- cubic double perovskite Ba2YTaO6: r2SCAN (remark: of the electrons alone, at long wavelengths) refractive index 2.06, birefringence δ 0.000
- mullite-type Bi2Fe4O9: AM05 atomic volume 13.3 Å3/atom; vs experiment: volume 13.43 Å³/atom (diffraction)
- indium fluoride (InF3) (space group R-3c, no. 167): BEEF-vdW, with its ensemble's spread ΔH_f -2.62 eV per atom; vs experiment: formation enthalpy -1189 kJ/mol
- Eu9MgB20O41S2 (space group P63/m): r2SCANh a 8.252 Å, cell parameter along the c axis 24.975 Å